Simulation summary

PET-MAD-S 1.6 (machine-learned potential) run on W2AlSi3 (tungsten aluminum silicide) [P4mm, #99], point defect Sn_Si (next to 4 Al, 1 Si and 5 W), on 1 of 12 sublattice sites finished: energy of substitution = 1.87 eV
DFT-PBEsol run on PdAu4 [C2/m], (001) surface, 12.0 Å film finished: average DOS within approximately ±0.2 eV of the Fermi level = 0.377 states/eV per atom
DFT-PBEsol run on α-quartz SiO2 [P3121] finished: volume = 12.8 A^3/atom; vs experiment: volume 12.56 Å³/atom (diffraction)
DFT-PBEsol run on Cu-Sn compound CuSn4 [Ccce, #68] finished: min. optical phonon freq. at Γ (imag. as negative) = 35.13 cm⁻¹
PBEsol+U run on TiO2-II [Pbcn], (001) surface, 9.8 Å film finished: calculated smallest direct gap = 2.811 eV; vs experiment: bulk TiO2 (anatase, I41/amd): smallest direct gap 3.98 eV (experiment quoted from earlier work)
DFT (r2SCAN) run on In3GaTe4 [Cmcm] finished: ΔE_f = -0.37 eV per atom
DFT-PBEsol run on FeSi-type PtAl finished: volume = 14.4 A^3/atom
DFT-PBE run on orthorhombic TiNiSi [Pnma], (010) surface, 7.3 Å film (remark: doubtful: it includes the strain energy of another functional's geometry) finished: E_surf = 2.68 J/m2
DFT-PBEsol run on Pd-Pt-Sn compound PdPtSn8 [C222, #21], (100) facet, 6.4 Å slab finished: E_surf = 0.58 J/m2
DFT-PBEsol run on δ-TiN (remark: doubtful: it includes the strain energy of another functional's geometry) finished: ΔE_f = -1.90 eV per atom; vs experiment: formation enthalpy -332.2 kJ/mol, or -1.722 eV/atom (rock-salt, 298 K)
DFT-PBE run on Mn-Fe compound MnFe2 [P-3m1, #164], (0001) facet, 4.8 Å slab (remark: doubtful: it includes the strain energy of another functional's geometry) finished: E_surf = 2.84 J/m2
optB86b-vdW run on HfZr3CN3 [Amm2, #38], neutral point defect N_i, supercell of 32 atoms finished: average DOS within approximately ±0.4 eV of the Fermi level = 0.259 states/eV per atom
DFT-PBE run on Li-Sc-Ag compound Li2ScAg2 [C2/m, #12], (110) facet, 3.5 Å slab finished: WF = 2.79 eV
r2SCAN+rVV10 run on Nb3B2 (niobium boride) [P4/mbm, #127], (100) facet, 9.3 Å slab finished: WF = 3.99 eV; vs experiment: Nb3B2 (P4/mbm): work function 3.37 eV (298 K)
DFT-PBE run on Ge3N4 [P31c, #159], point defect O_N (site 4 of 4), on 1 of 16 sublattice sites finished: lattice parameter a = 8.345 Å, unit cell dimension c = 6.067 Å, average bond length at the dopant site (3 nearest neighbors) = 1.945 Å, per-atom volume change ΔV/V_0 = 2.282 %
DFT-PBEsol run on Fe3Co [Cmmm] finished: average Fermi velocity = 3.496 10⁵ m/s, spin polarization near the Fermi level = -11.08 %, max. atomic spin moment m_s = 2.516 μ_B
PBE+D3 run on In3GaSeS3 [Pm] finished: hole effective mass (harmonic mean over directions) = 0.241 mₑ
DFT (LDA) run on alpha-Fe, (111) facet, 4.0 Å slab finished: average DOS within approximately ±0.2 eV of the Fermi level = 1.369 states/eV per atom, spin polarization near the Fermi level = 14.57 %, max. atomic spin moment m_s = 2.667 μ_B
PET-OMat-S (machine-learned potential) run on Cd3Hg3Se2STe3 [Cm] finished: transverse acoustic velocity v_T in polycrystalline form = 1.413 km s⁻¹, Debye temperature from elastic constants = 147.6 K
PBE+D3(BJ) run on NbWS4 [P-6m2], neutral W interstitial, 24-atom cell (remark: doubtful) finished: average DOS within approximately ±0.4 eV of the Fermi level = 0.356 states/eV per atom
DFT-PBEsol run on TaNbW2S2O6 [Cm] finished: calculated band gap = 0.00 eV
DFT-PBE run on In4Ga2PNAs4 [C222, #21] finished: volumetric mass density = 5.329 g/cm^3, average distance from each atom to its closest neighbor = 2.400 Å, lattice parameter a = 5.804 Å, b = 17.43 Å, unit cell dimension c = 5.811 Å, average distance from P to its 4 nearest neighbors = 2.604 Å
PBE+D3(BJ) run on ScAsSe2Te [R3m] (remark: doubtful: the gap is so narrow that the bands may be inverted) finished: hole effective mass (harmonic mean over directions) = 0.127 mₑ
DFT-PBEsol run on In2Ga3YN6 (indium gallium yttrium nitride) [P3m1, #156] finished: lattice parameter a = 3.393 Å, unit cell dimension c = 16.58 Å
revPBE run on K2S3 (potassium sulfide) [Cmc21, #36], (100) facet, 7.1 Å slab finished: electron affinity χ = 2.73 eV
DFT-PBE run on CuAu-I InAlAs2, neutral point defect As_i, 32-atom cell, chemical potentials of the pure elements finished: defect formation energy = 2.67 eV
DFT-PBEsol run on InGaSeTe, neutral point defect V_Te in a sheet, supercell of 36 atoms finished: vertical height h between the lowest and highest atoms = 5.508 Å, mean outward NN displacement Δr around the defect = -0.379 Å, maximum host-atom displacement = 0.468 Å
DFT-PBEsol run on Pd2As (palladium arsenide) [P31m, #157] finished: average DOS within approximately ±0.4 eV of the Fermi level = 0.511 states/eV per atom
MACE-MPA-0 (machine-learned potential) run on FePt4Ni3 [P-4m2], neutral Fe vacancy, 32-atom cell, from the pure elements finished: defect formation energy = 1.62 eV
DFT-PBE run on Tl2CdSnTe4 (thallium cadmium tin telluride) [I-42m, #121], (100) facet, 4.3 Å slab finished: average distance from each atom to its closest neighbor = 3.021 Å, height difference between the highest and lowest nuclei in the film = 2.980 Å, shortest nearest-neighbor distance = 2.809 Å
PBE+D3(BJ) run on W2S3Se [P3m1, #156] finished: volume = 18.0 A^3/atom
PBEsol+D3(BJ) run on Si2CGe [P3m1, #156], (11-20) facet, 3.5 Å slab (remark: doubtful: the gap is so narrow that the bands may be crossed or inverted) finished: calculated band gap = 0.06 eV